Simulation summary

manganese indium oxide Mn2In2O7 in Fd-3m, No. 227, temperature: 300, grain: 50 by Boltzmann equation in PET-OMat, on a structure that the potential relaxed and DFT didn't → share of the lattice thermal conductivity that is tunnelling between modes at 300 K by the Boltzmann equation in a learned potential 25.18 %, share of the heat-carrying phonons' scattering that is by four-phonon collisions at 300 K by the Boltzmann equation in a learned potential 17.3 %, free path beyond which half of the heat is carried at 300 K by the Boltzmann equation in a learned potential 12.3 nm, lattice thermal conductivity along a at 300 K by the Boltzmann equation in a learned potential 3.18 W/(m K), lattice thermal conductivity along b at 300 K by the Boltzmann equation in a learned potential 3.18 W/(m K), lattice thermal conductivity along c at 300 K by the Boltzmann equation in a learned potential 3.18 W/(m K)
AgCuCdGeTe4 in I-4, No. 82, temperature: 300 by Boltzmann equation in PET-MAD, on a structure that the potential relaxed and DFT didn't → share of the lattice thermal conductivity that is tunnelling between modes at 300 K by the Boltzmann equation in a learned potential 3.61 %, share of the heat-carrying phonons' scattering that is by four-phonon collisions at 300 K by the Boltzmann equation in a learned potential 18.0 %, free path beyond which half of the heat is carried at 300 K by the Boltzmann equation in a learned potential 81.4 nm, lattice thermal conductivity along a at 300 K by the Boltzmann equation in a learned potential 2.57 W/(m K), lattice thermal conductivity along b at 300 K by the Boltzmann equation in a learned potential 2.57 W/(m K), lattice thermal conductivity along c at 300 K by the Boltzmann equation in a learned potential 2.18 W/(m K)
LiCdSb in Pbca, temperature: 300 by Boltzmann equation in PET-MAD, on a structure that the potential relaxed and DFT didn't → share of the lattice thermal conductivity that is tunnelling between modes at 300 K by the Boltzmann equation in a learned potential 13.00 %, share of the heat-carrying phonons' scattering that is by four-phonon collisions at 300 K by the Boltzmann equation in a learned potential 11.0 %, free path beyond which half of the heat is carried at 300 K by the Boltzmann equation in a learned potential 25.1 nm, lattice thermal conductivity along a at 300 K by the Boltzmann equation in a learned potential 1.34 W/(m K), lattice thermal conductivity along b at 300 K by the Boltzmann equation in a learned potential 1.08 W/(m K), lattice thermal conductivity along c at 300 K by the Boltzmann equation in a learned potential 0.99 W/(m K) [expt.: LiCdSb (F-43m): thermal conductivity = 3.2 W/(m K) (polycrystal, 303 K, less the electrons' part, laser flash)]
K2BaBeI4Br2 in Cmc2_1, No. 36, temperature: 300 by Boltzmann equation in PET-MAD, on a structure that the potential relaxed and DFT didn't → share of the lattice thermal conductivity that is tunnelling between modes at 300 K by the Boltzmann equation in a learned potential 29.71 %, share of the heat-carrying phonons' scattering that is by four-phonon collisions at 300 K by the Boltzmann equation in a learned potential 14.6 %, free path beyond which half of the heat is carried at 300 K by the Boltzmann equation in a learned potential 12.8 nm, lattice thermal conductivity along a at 300 K by the Boltzmann equation in a learned potential 0.28 W/(m K), lattice thermal conductivity along b at 300 K by the Boltzmann equation in a learned potential 0.34 W/(m K), lattice thermal conductivity along c at 300 K by the Boltzmann equation in a learned potential 0.44 W/(m K)
copper oxide Cu3O4 in P2_1/c, No. 14, temperature: 300 by Boltzmann equation in PET-MAD, on a structure that the potential relaxed and DFT didn't → share of the lattice thermal conductivity that is tunnelling between modes at 300 K by the Boltzmann equation in a learned potential 0.68 %, share of the heat-carrying phonons' scattering that is by four-phonon collisions at 300 K by the Boltzmann equation in a learned potential 3.7 %, free path beyond which half of the heat is carried at 300 K by the Boltzmann equation in a learned potential 81.5 nm, lattice thermal conductivity along a at 300 K by the Boltzmann equation in a learned potential 18.84 W/(m K), lattice thermal conductivity along b at 300 K by the Boltzmann equation in a learned potential 40.39 W/(m K), lattice thermal conductivity along c at 300 K by the Boltzmann equation in a learned potential 37.62 W/(m K)
ZnGa2GeN4 in P-42m, No. 111, temperature: 300 by Boltzmann equation in PET-MAD, on a structure that the potential relaxed and DFT didn't → share of the lattice thermal conductivity that is tunnelling between modes at 300 K by the Boltzmann equation in a learned potential 0.13 %, share of the heat-carrying phonons' scattering that is by four-phonon collisions at 300 K by the Boltzmann equation in a learned potential 3.5 %, free path beyond which half of the heat is carried at 300 K by the Boltzmann equation in a learned potential 281.1 nm, lattice thermal conductivity along a at 300 K by the Boltzmann equation in a learned potential 92.81 W/(m K), lattice thermal conductivity along b at 300 K by the Boltzmann equation in a learned potential 92.81 W/(m K), lattice thermal conductivity along c at 300 K by the Boltzmann equation in a learned potential 95.19 W/(m K)
Zn5Se4S in I-4m2, temperature: 300 by Boltzmann equation in PET-MAD, on a structure that the potential relaxed and DFT didn't → share of the lattice thermal conductivity that is tunnelling between modes at 300 K by the Boltzmann equation in a learned potential 1.09 %, share of the heat-carrying phonons' scattering that is by four-phonon collisions at 300 K by the Boltzmann equation in a learned potential 13.3 %, free path beyond which half of the heat is carried at 300 K by the Boltzmann equation in a learned potential 197.1 nm, lattice thermal conductivity along a at 300 K by the Boltzmann equation in a learned potential 16.70 W/(m K), lattice thermal conductivity along b at 300 K by the Boltzmann equation in a learned potential 16.70 W/(m K), lattice thermal conductivity along c at 300 K by the Boltzmann equation in a learned potential 12.96 W/(m K)
yttrium platinum oxide Y2Pt2O7 in Fd-3m, No. 227, temperature: 300, grain: 50 by Boltzmann equation in PET-MAD, on a structure that the potential relaxed and DFT didn't → share of the lattice thermal conductivity that is tunnelling between modes at 300 K by the Boltzmann equation in a learned potential 2.59 %, share of the heat-carrying phonons' scattering that is by four-phonon collisions at 300 K by the Boltzmann equation in a learned potential 2.9 %, free path beyond which half of the heat is carried at 300 K by the Boltzmann equation in a learned potential 200.2 nm, lattice thermal conductivity along a at 300 K by the Boltzmann equation in a learned potential 21.58 W/(m K), lattice thermal conductivity along b at 300 K by the Boltzmann equation in a learned potential 21.58 W/(m K), lattice thermal conductivity along c at 300 K by the Boltzmann equation in a learned potential 21.58 W/(m K)
lanthanum magnesium niobium nitride LaMg2NbN4 in P3_121, No. 152, temperature: 300 by Boltzmann equation in PET-MAD, on a structure that the potential relaxed and DFT didn't → share of the lattice thermal conductivity that is tunnelling between modes at 300 K by the Boltzmann equation in a learned potential 19.39 %, share of the heat-carrying phonons' scattering that is by four-phonon collisions at 300 K by the Boltzmann equation in a learned potential 5.1 %, free path beyond which half of the heat is carried at 300 K by the Boltzmann equation in a learned potential 28.6 nm, lattice thermal conductivity along a at 300 K by the Boltzmann equation in a learned potential 2.17 W/(m K), lattice thermal conductivity along b at 300 K by the Boltzmann equation in a learned potential 2.17 W/(m K), lattice thermal conductivity along c at 300 K by the Boltzmann equation in a learned potential 2.91 W/(m K)
potassium platinum sulfide KPt2S3 in R-3m, No. 166, temperature: 300 by Boltzmann equation in PET-MAD, on a structure that the potential relaxed and DFT didn't → share of the lattice thermal conductivity that is tunnelling between modes at 300 K by the Boltzmann equation in a learned potential 4.30 %, share of the heat-carrying phonons' scattering that is by four-phonon collisions at 300 K by the Boltzmann equation in a learned potential 7.7 %, free path beyond which half of the heat is carried at 300 K by the Boltzmann equation in a learned potential 33.5 nm, lattice thermal conductivity along a at 300 K by the Boltzmann equation in a learned potential 4.05 W/(m K), lattice thermal conductivity along b at 300 K by the Boltzmann equation in a learned potential 4.05 W/(m K), lattice thermal conductivity along c at 300 K by the Boltzmann equation in a learned potential 0.65 W/(m K)
Lu6Th2V5Re3B32 in Pm, No. 6, temperature: 300 by Boltzmann equation in PET-MAD, on a structure that the potential relaxed and DFT didn't → share of the lattice thermal conductivity that is tunnelling between modes at 300 K by the Boltzmann equation in a learned potential 2.35 %, share of the heat-carrying phonons' scattering that is by four-phonon collisions at 300 K by the Boltzmann equation in a learned potential 4.1 %, free path beyond which half of the heat is carried at 300 K by the Boltzmann equation in a learned potential 135.6 nm, lattice thermal conductivity along a at 300 K by the Boltzmann equation in a learned potential 16.27 W/(m K), lattice thermal conductivity along b at 300 K by the Boltzmann equation in a learned potential 13.80 W/(m K), lattice thermal conductivity along c at 300 K by the Boltzmann equation in a learned potential 15.44 W/(m K)
indium gallium oxide InGaO3 in P6_3/mmc, No. 194, temperature: 300, grain: 20 by Boltzmann equation in PET-MAD, on a structure that the potential relaxed and DFT didn't → share of the lattice thermal conductivity that is tunnelling between modes at 300 K by the Boltzmann equation in a learned potential 1.33 %, share of the heat-carrying phonons' scattering that is by four-phonon collisions at 300 K by the Boltzmann equation in a learned potential 4.4 %, free path beyond which half of the heat is carried at 300 K by the Boltzmann equation in a learned potential 88.8 nm, lattice thermal conductivity along a at 300 K by the Boltzmann equation in a learned potential 24.51 W/(m K), lattice thermal conductivity along b at 300 K by the Boltzmann equation in a learned potential 24.51 W/(m K), lattice thermal conductivity along c at 300 K by the Boltzmann equation in a learned potential 18.48 W/(m K)
CsHgCdAlTe4 in P3_1, No. 144, temperature: 300 by Boltzmann equation in PET-MAD, on a structure that the potential relaxed and DFT didn't → share of the lattice thermal conductivity that is tunnelling between modes at 300 K by the Boltzmann equation in a learned potential 40.00 %, share of the heat-carrying phonons' scattering that is by four-phonon collisions at 300 K by the Boltzmann equation in a learned potential 15.0 %, free path beyond which half of the heat is carried at 300 K by the Boltzmann equation in a learned potential 24.6 nm, lattice thermal conductivity along a at 300 K by the Boltzmann equation in a learned potential 0.32 W/(m K), lattice thermal conductivity along b at 300 K by the Boltzmann equation in a learned potential 0.32 W/(m K), lattice thermal conductivity along c at 300 K by the Boltzmann equation in a learned potential 0.33 W/(m K)
magnesium zinc oxide Mg2ZnO3 in Immm, No. 71, temperature: 300 by Boltzmann equation in PET-MAD, on a structure that the potential relaxed and DFT didn't → share of the lattice thermal conductivity that is tunnelling between modes at 300 K by the Boltzmann equation in a learned potential 4.00 %, share of the heat-carrying phonons' scattering that is by four-phonon collisions at 300 K by the Boltzmann equation in a learned potential 8.0 %, free path beyond which half of the heat is carried at 300 K by the Boltzmann equation in a learned potential 66.5 nm, lattice thermal conductivity along a at 300 K by the Boltzmann equation in a learned potential 16.29 W/(m K), lattice thermal conductivity along b at 300 K by the Boltzmann equation in a learned potential 14.26 W/(m K), lattice thermal conductivity along c at 300 K by the Boltzmann equation in a learned potential 13.83 W/(m K)
LaVO4 in I41/amd, temperature: 300 by Boltzmann equation in PET-MAD, on a structure that the potential relaxed and DFT didn't → share of the lattice thermal conductivity that is tunnelling between modes at 300 K by the Boltzmann equation in a learned potential 4.43 %, share of the heat-carrying phonons' scattering that is by four-phonon collisions at 300 K by the Boltzmann equation in a learned potential 11.7 %, free path beyond which half of the heat is carried at 300 K by the Boltzmann equation in a learned potential 32.0 nm, lattice thermal conductivity along a at 300 K by the Boltzmann equation in a learned potential 5.82 W/(m K), lattice thermal conductivity along b at 300 K by the Boltzmann equation in a learned potential 5.82 W/(m K), lattice thermal conductivity along c at 300 K by the Boltzmann equation in a learned potential 10.15 W/(m K)
beryllium gallium oxide BeGa2O4 in I-42d, No. 122, temperature: 300 by Boltzmann equation in PET-MAD, on a structure that the potential relaxed and DFT didn't → share of the lattice thermal conductivity that is tunnelling between modes at 300 K by the Boltzmann equation in a learned potential 1.48 %, share of the heat-carrying phonons' scattering that is by four-phonon collisions at 300 K by the Boltzmann equation in a learned potential 3.7 %, free path beyond which half of the heat is carried at 300 K by the Boltzmann equation in a learned potential 91.8 nm, lattice thermal conductivity along a at 300 K by the Boltzmann equation in a learned potential 23.39 W/(m K), lattice thermal conductivity along b at 300 K by the Boltzmann equation in a learned potential 23.39 W/(m K), lattice thermal conductivity along c at 300 K by the Boltzmann equation in a learned potential 25.82 W/(m K)
magnesium zinc oxide MgZn2O3 in P3m1, No. 156, temperature: 300 by Boltzmann equation in PET-MAD, on a structure that the potential relaxed and DFT didn't → share of the lattice thermal conductivity that is tunnelling between modes at 300 K by the Boltzmann equation in a learned potential 0.91 %, share of the heat-carrying phonons' scattering that is by four-phonon collisions at 300 K by the Boltzmann equation in a learned potential 7.3 %, free path beyond which half of the heat is carried at 300 K by the Boltzmann equation in a learned potential 70.0 nm, lattice thermal conductivity along a at 300 K by the Boltzmann equation in a learned potential 41.06 W/(m K), lattice thermal conductivity along b at 300 K by the Boltzmann equation in a learned potential 41.06 W/(m K), lattice thermal conductivity along c at 300 K by the Boltzmann equation in a learned potential 29.07 W/(m K)
thallium copper molybdenum telluride Tl2Cu2Mo9Te11 in C2/c, No. 15, temperature: 300 by Boltzmann equation in PET-MAD, on a structure that the potential relaxed and DFT didn't → share of the lattice thermal conductivity that is tunnelling between modes at 300 K by the Boltzmann equation in a learned potential 19.82 %, share of the heat-carrying phonons' scattering that is by four-phonon collisions at 300 K by the Boltzmann equation in a learned potential 9.2 %, free path beyond which half of the heat is carried at 300 K by the Boltzmann equation in a learned potential 47.1 nm, lattice thermal conductivity along a at 300 K by the Boltzmann equation in a learned potential 0.68 W/(m K), lattice thermal conductivity along b at 300 K by the Boltzmann equation in a learned potential 0.57 W/(m K), lattice thermal conductivity along c at 300 K by the Boltzmann equation in a learned potential 0.77 W/(m K)
platinum titanium oxide Pt3TiO8 in P-1, No. 2, temperature: 300, grain: 50 by Boltzmann equation in PET-MAD, on a structure that the potential relaxed and DFT didn't → share of the lattice thermal conductivity that is tunnelling between modes at 300 K by the Boltzmann equation in a learned potential 0.84 %, share of the heat-carrying phonons' scattering that is by four-phonon collisions at 300 K by the Boltzmann equation in a learned potential 3.2 %, free path beyond which half of the heat is carried at 300 K by the Boltzmann equation in a learned potential 153.2 nm, lattice thermal conductivity along a at 300 K by the Boltzmann equation in a learned potential 23.42 W/(m K), lattice thermal conductivity along b at 300 K by the Boltzmann equation in a learned potential 14.59 W/(m K), lattice thermal conductivity along c at 300 K by the Boltzmann equation in a learned potential 42.02 W/(m K)
PtPo7O16 in C2, No. 5, temperature: 300 by Boltzmann equation in PET-MAD, on a structure that the potential relaxed and DFT didn't → share of the lattice thermal conductivity that is tunnelling between modes at 300 K by the Boltzmann equation in a learned potential 32.62 %, share of the heat-carrying phonons' scattering that is by four-phonon collisions at 300 K by the Boltzmann equation in a learned potential 6.2 %, free path beyond which half of the heat is carried at 300 K by the Boltzmann equation in a learned potential 31.5 nm, lattice thermal conductivity along a at 300 K by the Boltzmann equation in a learned potential 1.73 W/(m K), lattice thermal conductivity along b at 300 K by the Boltzmann equation in a learned potential 1.63 W/(m K), lattice thermal conductivity along c at 300 K by the Boltzmann equation in a learned potential 1.75 W/(m K)
Li2O in Fm-3m, temperature: 300, grain: 20 by Boltzmann equation in PET-OMat, on a structure that the potential relaxed and DFT didn't → share of the lattice thermal conductivity that is tunnelling between modes at 300 K by the Boltzmann equation in a learned potential 3.77 %, share of the heat-carrying phonons' scattering that is by four-phonon collisions at 300 K by the Boltzmann equation in a learned potential 12.2 %, free path beyond which half of the heat is carried at 300 K by the Boltzmann equation in a learned potential 10.2 nm, lattice thermal conductivity along a at 300 K by the Boltzmann equation in a learned potential 19.89 W/(m K), lattice thermal conductivity along b at 300 K by the Boltzmann equation in a learned potential 19.89 W/(m K), lattice thermal conductivity along c at 300 K by the Boltzmann equation in a learned potential 19.89 W/(m K)
HfSnO4 in Cmmm, temperature: 300, grain: 20 by Boltzmann equation in PET-MAD, on a structure that the potential relaxed and DFT didn't → share of the lattice thermal conductivity that is tunnelling between modes at 300 K by the Boltzmann equation in a learned potential 0.68 %, share of the heat-carrying phonons' scattering that is by four-phonon collisions at 300 K by the Boltzmann equation in a learned potential 3.6 %, free path beyond which half of the heat is carried at 300 K by the Boltzmann equation in a learned potential 69.4 nm, lattice thermal conductivity along a at 300 K by the Boltzmann equation in a learned potential 24.71 W/(m K), lattice thermal conductivity along b at 300 K by the Boltzmann equation in a learned potential 26.64 W/(m K), lattice thermal conductivity along c at 300 K by the Boltzmann equation in a learned potential 44.54 W/(m K)
Na3AgMgTeO6 in C2, temperature: 300 by Boltzmann equation in PET-MAD, on a structure that the potential relaxed and DFT didn't → share of the lattice thermal conductivity that is tunnelling between modes at 300 K by the Boltzmann equation in a learned potential 14.57 %, share of the heat-carrying phonons' scattering that is by four-phonon collisions at 300 K by the Boltzmann equation in a learned potential 9.3 %, free path beyond which half of the heat is carried at 300 K by the Boltzmann equation in a learned potential 6.6 nm, lattice thermal conductivity along a at 300 K by the Boltzmann equation in a learned potential 2.78 W/(m K), lattice thermal conductivity along b at 300 K by the Boltzmann equation in a learned potential 1.86 W/(m K), lattice thermal conductivity along c at 300 K by the Boltzmann equation in a learned potential 2.27 W/(m K)
ZnInAl2As3Se in Pm, No. 6, temperature: 300 by Boltzmann equation in PET-MAD, on a structure that the potential relaxed and DFT didn't → share of the lattice thermal conductivity that is tunnelling between modes at 300 K by the Boltzmann equation in a learned potential 0.55 %, share of the heat-carrying phonons' scattering that is by four-phonon collisions at 300 K by the Boltzmann equation in a learned potential 8.0 %, free path beyond which half of the heat is carried at 300 K by the Boltzmann equation in a learned potential 175.3 nm, lattice thermal conductivity along a at 300 K by the Boltzmann equation in a learned potential 10.56 W/(m K), lattice thermal conductivity along b at 300 K by the Boltzmann equation in a learned potential 11.14 W/(m K), lattice thermal conductivity along c at 300 K by the Boltzmann equation in a learned potential 10.32 W/(m K)
bismuth nickel oxide in R3, No. 146, temperature: 300 by Boltzmann equation in PET-OMat, on a structure that the potential relaxed and DFT didn't → share of the lattice thermal conductivity that is tunnelling between modes at 300 K by the Boltzmann equation in a learned potential 6.84 %, share of the heat-carrying phonons' scattering that is by four-phonon collisions at 300 K by the Boltzmann equation in a learned potential 4.9 %, free path beyond which half of the heat is carried at 300 K by the Boltzmann equation in a learned potential 51.7 nm, lattice thermal conductivity along a at 300 K by the Boltzmann equation in a learned potential 4.51 W/(m K), lattice thermal conductivity along b at 300 K by the Boltzmann equation in a learned potential 4.51 W/(m K), lattice thermal conductivity along c at 300 K by the Boltzmann equation in a learned potential 3.81 W/(m K)
K6Mg3As4S13 in R3c, No. 161, temperature: 300 by Boltzmann equation in PET-MAD, on a structure that the potential relaxed and DFT didn't → share of the lattice thermal conductivity that is tunnelling between modes at 300 K by the Boltzmann equation in a learned potential 67.39 %, share of the heat-carrying phonons' scattering that is by four-phonon collisions at 300 K by the Boltzmann equation in a learned potential 23.0 %, free path beyond which half of the heat is carried at 300 K by the Boltzmann equation in a learned potential 8.0 nm, lattice thermal conductivity along a at 300 K by the Boltzmann equation in a learned potential 0.32 W/(m K), lattice thermal conductivity along b at 300 K by the Boltzmann equation in a learned potential 0.32 W/(m K), lattice thermal conductivity along c at 300 K by the Boltzmann equation in a learned potential 0.36 W/(m K)
nickel palladium oxide NiPd3O8 in C2/m, No. 12, temperature: 300 by Boltzmann equation in PET-MAD, on a structure that the potential relaxed and DFT didn't → share of the lattice thermal conductivity that is tunnelling between modes at 300 K by the Boltzmann equation in a learned potential 1.00 %, share of the heat-carrying phonons' scattering that is by four-phonon collisions at 300 K by the Boltzmann equation in a learned potential 3.0 %, free path beyond which half of the heat is carried at 300 K by the Boltzmann equation in a learned potential 66.4 nm, lattice thermal conductivity along a at 300 K by the Boltzmann equation in a learned potential 21.94 W/(m K), lattice thermal conductivity along b at 300 K by the Boltzmann equation in a learned potential 35.29 W/(m K), lattice thermal conductivity along c at 300 K by the Boltzmann equation in a learned potential 24.24 W/(m K)
TeO3 in R-3c, temperature: 300 by Boltzmann equation in PET-MAD, on a structure that the potential relaxed and DFT didn't → share of the lattice thermal conductivity that is tunnelling between modes at 300 K by the Boltzmann equation in a learned potential 1.00 %, share of the heat-carrying phonons' scattering that is by four-phonon collisions at 300 K by the Boltzmann equation in a learned potential 2.0 %, free path beyond which half of the heat is carried at 300 K by the Boltzmann equation in a learned potential 93.7 nm, lattice thermal conductivity along a at 300 K by the Boltzmann equation in a learned potential 50.69 W/(m K), lattice thermal conductivity along b at 300 K by the Boltzmann equation in a learned potential 50.69 W/(m K), lattice thermal conductivity along c at 300 K by the Boltzmann equation in a learned potential 77.71 W/(m K)
cesium nickel oxide CsNiO2 in Cmce, No. 64, temperature: 300 by Boltzmann equation in PET-OMat, on a structure that the potential relaxed and DFT didn't → share of the lattice thermal conductivity that is tunnelling between modes at 300 K by the Boltzmann equation in a learned potential 18.65 %, share of the heat-carrying phonons' scattering that is by four-phonon collisions at 300 K by the Boltzmann equation in a learned potential 18.1 %, free path beyond which half of the heat is carried at 300 K by the Boltzmann equation in a learned potential 6.4 nm, lattice thermal conductivity along a at 300 K by the Boltzmann equation in a learned potential 1.71 W/(m K), lattice thermal conductivity along b at 300 K by the Boltzmann equation in a learned potential 0.63 W/(m K), lattice thermal conductivity along c at 300 K by the Boltzmann equation in a learned potential 1.28 W/(m K)
copper zinc palladium oxide Cu3ZnPd2O6 in Pmmm, No. 47, temperature: 300 by Boltzmann equation in PET-OMat, on a structure that the potential relaxed and DFT didn't → share of the lattice thermal conductivity that is tunnelling between modes at 300 K by the Boltzmann equation in a learned potential 1.99 %, share of the heat-carrying phonons' scattering that is by four-phonon collisions at 300 K by the Boltzmann equation in a learned potential 7.8 %, free path beyond which half of the heat is carried at 300 K by the Boltzmann equation in a learned potential 48.0 nm, lattice thermal conductivity along a at 300 K by the Boltzmann equation in a learned potential 18.75 W/(m K), lattice thermal conductivity along b at 300 K by the Boltzmann equation in a learned potential 18.01 W/(m K), lattice thermal conductivity along c at 300 K by the Boltzmann equation in a learned potential 14.91 W/(m K)
cesium silver indium telluride Cs2AgIn3Te6 in C2/c, No. 15, temperature: 300 by Boltzmann equation in PET-MAD, on a structure that the potential relaxed and DFT didn't → share of the lattice thermal conductivity that is tunnelling between modes at 300 K by the Boltzmann equation in a learned potential 45.88 %, share of the heat-carrying phonons' scattering that is by four-phonon collisions at 300 K by the Boltzmann equation in a learned potential 16.8 %, free path beyond which half of the heat is carried at 300 K by the Boltzmann equation in a learned potential 24.0 nm, lattice thermal conductivity along a at 300 K by the Boltzmann equation in a learned potential 0.30 W/(m K), lattice thermal conductivity along b at 300 K by the Boltzmann equation in a learned potential 0.31 W/(m K), lattice thermal conductivity along c at 300 K by the Boltzmann equation in a learned potential 0.20 W/(m K)
Ba2Te7O16 in P1, No. 1, temperature: 300 by Boltzmann equation in PET-MAD, on a structure that the potential relaxed and DFT didn't → share of the lattice thermal conductivity that is tunnelling between modes at 300 K by the Boltzmann equation in a learned potential 65.42 %, share of the heat-carrying phonons' scattering that is by four-phonon collisions at 300 K by the Boltzmann equation in a learned potential 14.2 %, free path beyond which half of the heat is carried at 300 K by the Boltzmann equation in a learned potential 3.7 nm, lattice thermal conductivity along a at 300 K by the Boltzmann equation in a learned potential 0.59 W/(m K), lattice thermal conductivity along b at 300 K by the Boltzmann equation in a learned potential 0.63 W/(m K), lattice thermal conductivity along c at 300 K by the Boltzmann equation in a learned potential 0.52 W/(m K)